Computed values

| crystal | symmetry | case | method | remark | calculated band gap Eg [eV] | lab value |
|---|---|---|---|---|---|---|
| monoclinic K2NaLiZn2O4 | Cm | in the Rb2NaLiZn2O4 lattice | PBE0-1/3+SOC | - | 4.54 | - |
| trigonal Pd3AgCu2 | P-3m1 | shear strain of +1.2% between the [11-20] and [0001] directions | HSE06 hybrid DFT | - | 0.00 | - |
| tetragonal FrRb3Se2 | P-4m2 | - | MS0 | - | 2.03 | - |
| monoclinic Cd2Sn2S3Se | Cm | - | HSE06 hybrid DFT | - | 1.54 | - |
| tetragonal Li2TlGaTe4 | I-4 | uniaxial strain ε = -2% along [001] | r2SCAN meta-GGA | - | 1.22 | - |
| monoclinic gallium(III) selenide | - | +4.5% biaxial strain parallel to (010) | mTASK | - | 2.26 | unstrained Ga2Se3 (β, Cc): band gap 2.04 eV (77 K, indirect, electroabsorption) |
| BaMgAsBr | P4/nmm | +1% biaxial strain in the (110) plane | HSE06 hybrid DFT | - | 1.84 | - |
| rhombohedral ZnVN2 | R-3m | in the MgVN2 lattice | DFT-LDA | - | 0.00 | - |
| tetragonal Cs2ZnF5 | P4/mmm | - | MS-B86bl | - | 0.00 | - |
| Sn3PbSi | R3m | on the lattice of Sn3GeSi | DFT (PBEsol) | - | 0.00 | - |
| tetragonal GaAl2P3 | I-4m2 | +2% biaxial strain in (001), no Poisson relaxation | SCAN | - | 1.86 | - |
| tetragonal HfZrTa2Ge2 | I4mm | uniaxial strain ε = +1% along [110] | HSE06 hybrid DFT | - | 0.00 | - |
| orthorhombic ordered In0.8Ga0.2As | Imm2 | in the In4GaP5 lattice | vdW-DF3-opt2 | doubtful: the gap is so narrow that the bands may be crossed or inverted | 0.07 | In0.8Ga0.2As (alloy, zinc blende, F-43m): band gap 0.52 eV (film, 300 K, photoluminescence) |
| rhombohedral MgIn2SnO6 | R3 | - | HSE06 hybrid DFT | - | 3.46 | - |
| hexagonal LiSrSb | P-6m2 | - | HSE06 hybrid DFT | - | 0.80 | - |
| monoclinic HfNbTi2C4 | P2/m | - | HSEsol+SOC | - | 0.00 | - |